Within PBEsol+DMFT, the Ta-Nb-W compound Ta₄NbW (C2/m) is found to have a maximum dynamically screened moment of a d shell in the paramagnetic state of 0.134 Bohr magnetons, a largest unscreened (instantaneous) d-shell local moment of 1.727 Bohr magnetons and an effective mass enhancement of 1.024. As measured, BaGe2 (orthorhombic, Pnma) has a band gap of 1.0 eV. BaGe2 (R-3m) was studied in HSEsol, where its calculated band gap Eg equals 0.0 eV. Within HSE06, BaEu4La (P4/mmm) is found to have a mean atomic volume of 52 Å3/atom. the Ni-Ag-Sn compound NiAgSn₈ (C222) was studied in PBEsol, where its formation energy from the elements equals -0.1 eV atom⁻¹. Within SevenNet-l3i5 (machine-learned potential), LaCuAuAg (R3m) is found to have a mean atomic volume of 22 Å3/atom. Within PBEsol, the Ag-Cu compound AgCu (Pm3̄m) is found to have a formation energy from the elements of 0.1 eV atom⁻¹. As measured, LuVO4 (I41/a) has a highest zone-centre phonon of 830 cm⁻¹ (Raman). scheelite-type lutetium vanadate was studied in r2SCAN+D3(BJ)-ATM (remark: without LO-TO splitting), where its ω_max(Γ) equals 847 cm^-1. Within HSE06, GaInBAs₃ (Cm) is found to have a calculated band gap Eg of 0.9 eV.